First-principles data

Task: estimate the GLLB-SC result for willemite-II Si$_{3}$N$_{4}$ (+2.4% uniaxial strain along [001]).
Answer: calculated minimum direct band gap 6.893 eV
Experiment gives unstrained Si3N4 (c (cubic), Fd-3m) a band gap of 4.8 eV.

Task: estimate the DFT (LDA) result for TiO$_{2}$ in Fd-3m, No. 227 (+1.5% biaxial strain in the (001) plane).
Answer: calculated minimum direct band gap 3.228 eV
Measurements on unstrained TiO2 (anatase, I41/amd) find a smallest direct gap of 3.5 eV.

Q: What does revPBE+D3(BJ) give for SiO$_{2}$ in C2/c, No. 15 (+1.5% uniaxial strain along [001])?
A: The calculated minimum direct band gap is 6.094 eV.
Experiment gives unstrained SiO2 (P42/mnm) an optical gap of 8.75 eV (single crystal, 290 K, optical absorption threshold).

Q: What does HSE06@PBE give for a nanosheet of CaSn$_{3}$O$_{4}$?
A: The calculated minimum direct band gap is 2.670 eV.

Task: estimate the DFT (PBEsol) result for Mg$_{3}$Zn$_{5}$S$_{7}$Se in P3m1, No. 156.
Answer: calculated minimum direct band gap 1.681 eV

Task: estimate the HSE06@PBE result for a nanosheet of HfSSe.
Answer: calculated minimum direct band gap 1.819 eV

Task: estimate the HSE06@PBE result for a nanosheet of In$_{3}$GaTe$_{4}$ (+1.5% biaxial strain in its plane).
Answer: calculated minimum direct band gap 1.659 eV

Q: What does DFT (PBE) give for 14H-SiC (+1% biaxial strain in the (10-10) plane)?
A: The calculated minimum direct band gap is 2.889 eV.
As measured, unstrained SiC (3C, F-43m) has a smallest direct gap of 5.8 eV (X5v-X1c critical point transition, assigned with band calculation, reflectivity).

Task: estimate the HSE06@PBE result for ZrSSe in C2/m, No. 12 (+0.75% uniaxial strain along [010]).
Answer: calculated minimum direct band gap 1.330 eV

Q: What does DFT (PBE) give for rhombohedral LaFeO$_{3}$ (-3% biaxial strain in the (0001) plane) (remark: doubtful)?
A: The calculated minimum direct band gap is 0.519 eV.

Task: estimate the HSE06@PBE result for SnNCl in P3m1, No. 156 (-3% uniaxial strain along [1-100]).
Answer: calculated minimum direct band gap 1.996 eV

Q: What does DFT (LDA) give for ScAl$_{3}$N$_{4}$ in Cm, No. 8?
A: The calculated minimum direct band gap is 3.822 eV.

Q: What does LDA+U give for CsLiMoSe$_{4}$ in F-43m, No. 216?
A: The calculated minimum direct band gap is 1.232 eV.

Q: What does hybrid DFT (HSE06) give for zinc-blende CdS?
A: The calculated minimum direct band gap is 1.735 eV.
Experiment gives it a band gap of 2.41 eV (cubic).

Q: What does DFT (PBE) give for AuGaAsCl in I212121?
A: The calculated minimum direct band gap is 0.603 eV.

Task: estimate the HSE06@PBE result for cubic BaSrHf₂O₆ in Fm3̄m ((001)-plane biaxial strain: -1.5%).
Answer: calculated minimum direct band gap 5.433 eV

Q: What does DFT (PBE) give for Mg$_{3}$Zn$_{3}$S$_{5}$Se in P3m1, No. 156?
A: The calculated minimum direct band gap is 1.736 eV.

Q: What does WC give for Cs$_{2}$PbCdCl$_{6}$ in P4/mmm, No. 123 (+1% biaxial strain in the (001) plane)?
A: The calculated minimum direct band gap is 2.402 eV.

Q: What does DFT (PBEsol) give for a nanosheet of Sb$_{2}$Se$_{2}$Te?
A: The calculated minimum direct band gap is 0.993 eV.

Task: estimate the HSE06@PBE result for Ge$_{2}$Y$_{2}$Te$_{5}$ in P-3m1, No. 164 (-1.5% biaxial strain in the (0001) plane).
Answer: calculated minimum direct band gap 1.415 eV

Task: estimate the HSE06@PBE result for TaNbO$_{5}$ in Pmm2, No. 25 (-3% uniaxial strain along [001], other dimensions held).
Answer: calculated minimum direct band gap 4.344 eV

Task: estimate the r2SCAN+rVV10 result for Sc$_{2}$InAl$_{2}$N$_{5}$ in Immm, No. 71.
Answer: calculated minimum direct band gap 2.014 eV

Task: estimate the hybrid DFT (HSE06) result for Sr2ScNbO6 in P4/mmm.
Answer: calculated minimum direct band gap 2.141 eV

Q: What does PBE+D3(BJ) give for BiSbSTe$_{2}$ in R3m, No. 160 (-1.2% biaxial strain in the (0001) plane)?
A: The calculated minimum direct band gap is 0.608 eV.